Simulation summary

compound; space group; case; theory; remark; result; experimental value
zinc-blende MgTe; -; neutral Cu_{i} center, simulation box of 32 atoms; LAK; doubtful; total spin moment ms of the cell 1.002 Bohr magnetons; -
orthorhombic VW intermetallic; Cmmm; (010) face, film 6.6 angstroms in thickness; PBEsol; -; surface energy σ 3.27 J m-2; -
hexagonal ordered W0.75Mo0.25SSe; P-6m2; -; PBE+D3(BJ); -; "lattice parameter along the a axis 3.213 Å; c lattice constant 24.85 Å"; -
monoclinic ordered Hf0.5Ti0.5S2; C2/c; free-standing 2D crystal, 1 monolayer; r2SCAN+D3(BJ); -; E_vac − E_CBM 5.56 eV; -
tetragonal NiIn2 intermetallic; I4/mcm; (101) face, film 10.5 angstroms in thickness; PBE; -; workfunction 4.16 eV; -
Ga3NO3; P63/m; (0001) surface, 4.7 Å film; PBEsol; -; computed Eg (direct) 0.785 eV; -
tetragonal InBi intermetallic; P4/nmm; (001) face, film 15.0 angstroms in thickness; LDA; doubtful; DOS within ~0.2 eV of EF 0.336 states/eV per atom; -
trigonal K3 Na1 O6 Se1 Te1; P3; -; r2SCAN+D3(BJ); -; computed band-gap energy 4.34 eV; -
orthorhombic CoPd2Ni intermetallic; Pmm2; -; PBEsol; -; mean atomic volume 12.7 Å³ per atom; -
GaSb; I-4m2; -; PBE+D3(BJ)+SOC; -; "DOS within ~0.2 eV of EF 0.405 states/eV per atom; mean Fermi velocity ⟨vF⟩ 11.73 10⁵ m/s"; -
triclinic tantalum niobium tungsten carbide (Ta2NbW3C5); P1; -; optB88-vdW; -; mean atomic volume 11.7 Å³ per atom; -
rhombohedral scandium aluminum oxide (ScAlO3); R3c; Pb_{Al} center, 12.5% Pb substitution; PBEsol; -; "total spin moment ms of the cell 1 Bohr magnetons; maximum spin magnetic moment on a single atom 0.238 Bohr magnetons"; -
rock-salt BaS; Fm-3m; -; r²SCAN; -; mean atomic volume 33.4 Å³ per atom; volume = 32.58 Å³/atom (diffraction)
YAlInN3; P3m1; (11-20) surface, 9.7 Å film; rVV10; -; ionization potential 3.97 eV; -
trigonal potassium thallium bromide (KTlBr2); P-3m1; (11-20) face, film 9.0 angstroms in thickness; HSE06@PBE; -; computed band-gap energy 4.06 eV; -
monoclinic magnesium zinc cadmium oxide (Mg4Zn2CdO7); C2/m; -; SevenNet-l3i5 (machine-learned potential); -; mean atomic volume 10.5 Å³ per atom; -
orthorhombic Ba2 Hf2 O9 Sr1 Ti1; Cmmm; -; PBE+U; doubtful; harmonic average of the effective mass of holes over crystal directions 1.518 m_0; -
RuPt; C2/m; -; PBEsol; doubtful; alloy formation energy referenced to the P63/mmc phases of ruthenium and platinum 55.90 meV per atom; -
tetragonal ordered Ga0.8Al0.2As; I-4; (100) face, film 4.5 angstroms in thickness; PBE+D4; -; workfunction 4.62 eV; -
Ni3Fe; I4/mmm; (100) surface, 7.0 Å film; PW91; doubtful: it includes the strain energy of another functional's geometry; surface energy σ 2.54 J m-2; -
hexagonal zirconium nitride (ZrN); P63/mmc; (10-10) face, film 11.0 angstroms in thickness; PET-OMAD-S (machine-learned potential); -; surface energy σ 2.14 J m-2; -
orthorhombic Br1 Ge2 P1; Pmn21; free-standing 2D crystal, 1 monolayer; LDA; -; E_vac − E_CBM 4.42 eV; -
rhombohedral rubidium yttrium sulfide (RbYS2); R-3m; -; PBE; -; ΔEf -1.90 eV atom⁻¹; -
tetragonal YC2; -; (100) face, film 9.1 angstroms in thickness; PBEsol; -; surface energy σ 1.39 J m-2; -
L12 TaCo3; -; -; MS2; -; "DOS within ~0.2 eV of EF 0.556 states/eV per atom; mean Fermi velocity ⟨vF⟩ 3.210 10⁵ m/s"; -
aluminum nitride (AlN); -; (10-10) face, film 5.4 angstroms in thickness; RPBE; -; ionization potential 5.54 eV; AlN (P63mc): ionisation energy = 9.5 eV (air-exposed epitaxial film, unchanged after sputter and anneal, synchrotron ARUPS)
orthorhombic hafnium tin sulfide (HfSnS4); Imma; neutral Hf_{Sn} center, pure-element reservoirs, 24-atom supercell; PET-OMat-S+D3(BJ) (machine-learned potential); -; ΔEf -3.60 eV; -
rhombohedral Sb2 Se2 Sn1 Te2; R3m; free-standing 2D crystal, 1 monolayer; LDA; doubtful; ionization potential 4.72 eV; -
YAl3P2N2; Cm; -; PBEsol; -; effective mass of electrons 0.37 m_0; -
chalcopyrite CuGaSe2; -; (110) face, film 5.9 angstroms in thickness; PBEsol; -; computed band-gap energy 0.57 eV; bulk CuGaSe2 (chalcopyrite, I-42d): band gap = 1.68 eV
4H-Cu; -; (0001) face, film 10.4 angstroms in thickness; PBE; doubtful: it includes the strain energy of another functional's geometry; surface energy σ 1.28 J m-2; Cu (Fm-3m): mean surface energy = 1.72 J/m² (solid at melting point)
monoclinic Ge1 Mg1 Te3; Pm; -; PBEsol; -; ΔEf -0.26 eV atom⁻¹; -